According to PBEsol, WRu2Co in P4/mmm has a mean atomic volume of 13 Å^3/atom.

According to r²SCANh, ScGe2SbSe5 in P3m1 has a calculated direct band gap of 1.184 eV.

At the PBE level, ZnBC in P-6m2 shows a ΔHf of 0.3 eV atom⁻¹.

According to HSE06, In2AlAsSb2 in P3m1 (+3% biaxial strain in the (0001) plane) has a calculated Eg of 0.2 eV.

According to LDA, ZrNbO4 in Pmmn has a ΔHf of -3.3 eV atom⁻¹.

According to PBE, TlCaLaMoO6 in F-43m has a theoretical density of 6.604 g cm⁻³, a mean NN distance of 2.159 Å, a lattice parameter a of 8.333 Å and an average of the 6 shortest interatomic distances from the Ca site of 2.247 Å.

According to TPSS, HfVO4 in P-4m2 has a maximum local spin moment of 0.885 μ_B.

At the LDA level, Al2SbBi in P-4m2 shows a theoretical density of 5.381 g cm⁻³, a mean NN distance of 2.669 Å, a lattice parameter a of 4.378 Å, a cell parameter along the c axis of 6.194 Å and an average of the 4 shortest interatomic distances from the Al site of 2.682 Å.

According to PBEsol, Ba3Ti2SnO9 in Pmm2 (+4.5% uniaxial strain along [010], other dimensions held) has a mean NN distance of 2.133 Å, a shortest Sn nearest-neighbour distance of 2.011 Å and a distance from Sn to its farthest first-shell neighbor of 2.202 Å.

According to PET-OMat-S+D3(BJ) (machine-learned potential), ordered Ga0.75Al0.25P0.75As0.25 in Cm (+3% biaxial strain in the (001) plane, other dimensions held) has a ΔE vs. the undeformed cell of 20.80 meV atom⁻¹ and a mean in-plane stress (negative in compression) of 4.982 GPa.

At the PBEsol+U level, KLaTi2O6 in Amm2 (remark: doubtful) shows a directionally averaged hole effective mass (harmonic mean) of 1.237 m₀.

According to MACE-MPA-0 (machine-learned potential), Sr2RuSnO6 in I4/m (+1% biaxial strain in the (100) plane) (remark: not the ground state) has a mean atomic volume of 13 Å^3/atom.

According to PBEsol, TaTiV2O8 in Cm (-1% biaxial strain in the (001) plane) has a distance from O to its farthest first-shell neighbor of 2.200 Å and an out-of-plane strain normal to (001) of 0.810 %.

According to HSE06, PbBr2 in Cmce (+1% biaxial strain in the (001) plane, other dimensions held) has a calculated direct band gap of 3.491 eV. Experiment gives unstrained PbBr2 (Pnma) a band gap of 4.1 eV (8 K, two-photon excitation spectroscopy).

According to PBEsol, PdAuAl4 in R-3m (at 2.5 GPa) has an electronic DOS in a window of about ±0.2 eV centered on the Fermi energy of 0.340 states/eV per atom.

At the LDA level, ordered Cd0.5Mg0.5S0.5Te0.5 in R3m shows an electron effective mass m* of 0.11 m₀.